Computed values

| formula | symmetry | expt. | functional | mean atomic volume [Å³/atom] |
|---|---|---|---|---|
| MnNb3S6 | P3m1 | - | r²SCAN+rVV10 | 18.1 |
| Sc2Au4ZnAl | P-3m1 | - | r2SCAN | 18.2 |
| Bi2Co2O5 | Pba2 | - | r²SCAN+U+rVV10 | 13.3 |
| PrH3 (praseodymium trihydride) | Pmmn | - | r2SCAN | 10.5 |
| Cu3PSe2S2 | Pmn21 | - | r2SCAN | 18.7 |
| Sc2Si | I4/mmm | - | r2SCAN | 20.4 |
| Sr3ZrSe5 | C2/m | - | r2SCAN | 31.3 |
| CuV3Se6 | P-1 | - | r2SCAN | 20.6 |
| Cu11V6O26 | P-1 | volume = 11.49 Å³/atom (diffraction) | r²SCAN+U | 11.5 |
| K2Ca(SO4)2·H2O | P21/m | volume = 13.08 Å³/atom (diffraction) | r²SCAN+rVV10 | 12.8 |
| Al2O2(CO3) | Pca21 | - | r²SCAN+rVV10 | 10.2 |
| Pd5As3 | Pnma | - | r²SCAN+rVV10 | 16.0 |
| As2Te3 (arsenic telluride) | P63 | As2Te3 (C2/m): volume = 28.47 Å³/atom (diffraction) | r²SCAN+D4 | 34.6 |
| BiPtS3 | P3 | - | r²SCAN+rVV10 | 22.7 |
| mixed-valence perovskite CsAuBr3 | - | - | r²SCAN+rVV10 | 33.2 |
| PtGaO4 | I41md | - | r2SCAN | 10.4 |
| Ba2Al2Te5 | R-3m | - | r2SCAN | 38.3 |
| KAg(NO3)F | Imm2 | - | r2SCAN | 14.9 |
| BiNi2TiO6 | R3 | - | r²SCAN+U+rVV10 | 11.1 |
| BiCrBPTe6 | P21 | - | r²SCAN+rVV10 | 27.9 |
| Cu3AlP2 | I-42d | - | r²SCAN+rVV10 | 14.2 |
| Mg3TaO5 | Pmma | - | r2SCAN | 10.8 |
| ScTeI | Pmmn | - | r²SCAN+rVV10 | 33.6 |
| WSbO5 | P21 | - | r²SCAN+rVV10 | 12.5 |